Calculated properties

With GGA-PBE, we obtain for a 2D sheet of Bi2InSbTe6 (remark: doubtful) a conduction band minimum below the vacuum level of 4.80 eV.
With r2SCAN+D3(BJ), we obtain for the (110) face of cubic Li2AgCd (space group F-43m) (11.4 Å thin film) (remark: doubtful) a density of states within about 0.2 eV of the Fermi energy of 0.370 states/eV per atom.
Calculations on Hf2ZrS6 (space group C2/m) with vdW-DF-C09 yield a formation energy per atom of -1.85 eV per atom.
Calculations on a neutral Zn vacancy in MgZnO2 (space group P-4m2) (32-atom cell, from the pure elements) with r2SCAN+D4 (remark: doubtful: it includes the strain energy of another functional's geometry) yield a formation energy E_f of 6.76 eV.
Calculations on orthorhombic BaSrTiPbO6 (space group Pmm2) with GGA-PBE yield a calculated band gap of 1.18 eV.
Calculations on rhombohedral Co3PtSi4 (space group R3) with TPSS yield a density of states within about 0.4 eV of the Fermi energy of 0.351 states/eV per atom.
With SevenNet-0+D3(BJ) (machine-learned potential), we obtain for monoclinic InGa2As3 (space group Cm) an atomic volume of 24.6 Å^3/atom.
When Sc2Si2O7 (C2/m) is measured, the volume is 11.47 Å³/atom (diffraction). Calculations on thortveitite-type Sc2Si2O7 with GGA-PBEsol yield an atomic volume of 11.5 Å^3/atom.